Calculated properties

| formula | space group | system | lab value | functional | remark | result |
|---|---|---|---|---|---|---|
| CsRbP2F8 | C2, no. 5 | - | - | hybrid DFT (HSE06) | - | calculated direct gap Eg,dir 6.058 eV |
| spinel silicon nitride | - | +3% biaxial strain in the (111) plane, other dimensions held | unstrained Si3N4 (cubic spinel, Fd-3m): band gap = 4.8 eV (powder, soft X-ray absorption and emission spectroscopy) | hybrid DFT (HSE06) | - | calculated direct gap Eg,dir 4.084 eV; strain energy per atom 38.63 meV/atom; avg. in-plane stress (+ = tension) 23.57 GPa |
| CsCaP | P4/nmm, no. 129 | -1% biaxial strain in the (001) plane | - | hybrid DFT (HSE06) | - | calculated direct gap Eg,dir 2.642 eV |
| LiHg2AlSe4 | I-4, no. 82 | +2% biaxial strain in the (110) plane | - | TASK | - | calculated direct gap Eg,dir 1.921 eV |
| SnGe3O4 | P1, no. 1 | +0.75% biaxial strain in the (001) plane | - | r²SCAN+rVV10 | - | calculated direct gap Eg,dir 2.161 eV |
| MgZn5SSe5 | Cm, no. 8 | - | - | r²SCANh | - | calculated direct gap Eg,dir 2.368 eV |
| MgCdZn2Te4 | R3m, no. 160 | - | - | DFT (PBEsol) | - | calculated direct gap Eg,dir 1.059 eV |
| InGa3P4 | Pmm2, no. 25 | - | - | r²SCANh | - | calculated direct gap Eg,dir 2.271 eV |
| CsPdI3 | C2/m, no. 12 | - | - | hybrid DFT (HSE06) | - | calculated direct gap Eg,dir 2.219 eV |
| indium monosulfide (InS) | Pnnm, no. 58 | - | smallest direct gap = 2.58 eV (orthorhombic, single crystal, 10 K, optical absorption) | GLLB-SC | doubtful: the result may owe much to the strain of another method's geometry | calculated direct gap Eg,dir 2.758 eV |
| Mg2STe | P3m1, no. 156 | +2.25% biaxial strain in the (0001) plane | - | mTASK | - | calculated direct gap Eg,dir 4.530 eV |
| yttrium sulfide (Y2S3) | Fddd, no. 70 | on the lattice of Sc2S3 | unstrained Y2S3 (monoclinic, P21/m): band gap = 2.58 eV | DD-r²SCANH | - | calculated direct gap Eg,dir 2.194 eV |